DFT results

We ran DFT (PBE) on KNO3 [P3_1] and found that its volume is 15.6 Å3/atom. Experiment gives KNO3 (R3m) a volume of 15.53 Å³/atom (298 K, diffraction). We ran DFT (r2SCAN) on Hf5Pt3 [P63/mcm] and found that its volume is 19.3 Å3/atom. We ran DFT (r2SCAN) on RbDySe4 [P4/nbm] and found that its volume is 28.2 Å3/atom. We ran DFT (PBE) on Sc2IrPt [Fm-3m] and found that its volume is 17.4 Å3/atom. When Al(OH)3 [C2/m] (spin-paired calculation) is calculated with r2SCAN+U+rVV10, the volume is 7.2 Å3/atom. As measured, Al(OH)3 (P21/c) has a volume of 7.64 Å³/atom (diffraction). When La2CuAuSe4 [P2/c] is calculated with DFT (PBEsol), the volume is 23.4 Å3/atom. We ran DFT (r2SCAN) on Cu2O2Cl [P2_1/m] and found that its volume is 15.7 Å3/atom. We ran DFT (r2SCAN) on Sc4Sn3S12 [P2/m] and found that its volume is 22.9 Å3/atom. When LiBePO4 [R3] is calculated with r2SCAN0, the volume is 9.5 Å3/atom. When MgNiH3 [Pm-3m] is calculated with DFT (PBEsol), the volume is 7.3 Å3/atom. When CaPt3Ge [P4mm] is calculated with DFT (r2SCAN), the volume is 18.5 Å3/atom. We ran DFT (r2SCAN) on Gd3BiO3 [C2/m] and found that its volume is 19.6 Å3/atom.